Calculated properties

According to SevenNet-0 (machine-learned potential), Cu2ZnSnSe4 (CZTSe) (I-42m, No. 121) has an average volume per atom of 23.9 Å³ per atom. When it is measured, the volume is 22.93 Å³/atom (diffraction).
At the optPBE-vdW level, NbVRu4Zn2 (P4/mmm, No. 123) (+0.5% [110] uniaxial strain) shows an average volume per atom of 14.4 Å³ per atom.
At the PBEsol level, Pd5ZnAl2 (Cmmm, No. 65) shows an average DOS within approximately ±0.2 eV of the Fermi level of 0.186 states/eV per atom.
According to M11, Bi2Si3O9 (P6_3/m, No. 176) (-1.2% [1-100] uniaxial strain) has a calculated band gap of 10.58 eV.
At the HSE06 level, delafossite CuGaO2 (R-3m) (+1.5% uniaxial strain along [11-20], other dimensions held) (remark: doubtful) shows a directionally averaged hole effective mass (harmonic mean) of 2.137 m_0.
At the r2SCAN level, Hf3MoC3N (Amm2, No. 38) shows a mass density of 12.12 g/cc, a mean nearest-neighbour (NN) spacing of 2.220 Å, a lattice parameter along the a axis of 3.192 Å, a unit-cell parameter b of 6.397 Å, a lattice constant c of 9.141 Å and a ⟨d⟩ from the Mo site to its 6 NNs of 2.251 Å.
At the rVV10 level, C4H5NO4Te (P-1, No. 2) (remark: without LO-TO splitting) shows a highest-frequency Γ mode without LO–TO splitting of 3138 1/cm.
At the PBEsol+SOC level, CoZn8 (P-62m) shows a calculated band gap of 0.00 eV.
At the GW (G0W0 from HSE06) level, Al2SSeTe (Cm, No. 8) shows a calculated minimum direct energy gap of 2.867 eV.
According to PBEsol, Ti7As (I4/mmm, No. 139) has an average volume per atom of 16.0 Å³ per atom.
At the HSE06 level, rock-salt SnAs (Fm-3m) shows an average volume per atom of 23.6 Å³ per atom.
At the v2-sregTM level, Co2Ni3Pt3Al4 (Pm) (at 15 GPa) shows a total magnetic moment per atom of 0.23 μB per atom.
According to HSE06, Sr10N4SeS3 (P1, No. 1) has a conduction-band effective mass of 0.30 m_0.
At the PET-OMat-S (machine-learned potential) level, MoCo3Si5 (I-4m2, No. 119) shows a lowest optical phonon frequency at Γ (imaginary shown as negative) of 127.7 1/cm.
At the PBEsol level, Ni6Cu2Zn (Fmmm, No. 69) shows a lowest optical phonon frequency at Γ (imaginary shown as negative) of 165.2 1/cm.
At the r2SCAN level, Nb3TaTi4 (P4/mmm, No. 123) shows an average DOS within approximately ±0.2 eV of the Fermi level of 1.898 states/eV per atom.
According to PBEsol, Cd3HgS2Se2 (R3m, No. 160) (+1.6% biaxial (11-20) strain at constant perpendicular cell length) has an elastic strain energy of 4.582 meV atom⁻¹ and a half-trace of the in-plane stress tensor (compression negative) of 1.882 GPa.
At the HSE06 level, Mn2ClI5 (Amm2, No. 38) shows a maximum spin magnetic moment on a single atom of 4.259 μB.
According to PBEsol, BaBiN3 (Pm-3m, No. 221) has a compression modulus of 97 GPa.
According to optB86b-vdW, Kr (krypton) (Fm-3m, No. 225) has a directionally averaged hole effective mass (harmonic mean) of 1.937 m_0.
According to AM05, CdCuZn2Se4 (I-42m, No. 121) (using the MgCuZn2Se4 cell parameters) has an average DOS within approximately ±0.2 eV of the Fermi level of 0.566 states/eV per atom.
According to r2SCAN+D3(BJ), B2Cl3I3 (P-6, No. 174) has a conduction-band effective mass of 1.93 m_0.
According to RPA@r2SCAN, SbB4N5 (I-4, No. 82) (remark: doubtful: it includes the strain energy of another functional's geometry) has a ΔHf of -0.17 eV atom⁻¹.
At the HSE06 level, CsVCl3 (P63/mmc) shows a maximum spin magnetic moment on a single atom of 1.800 μB. In the lab, it shows an ordered moment of 1.9 μB (CsNiCl3 type, single crystal, for V, extrapolated to 0 K).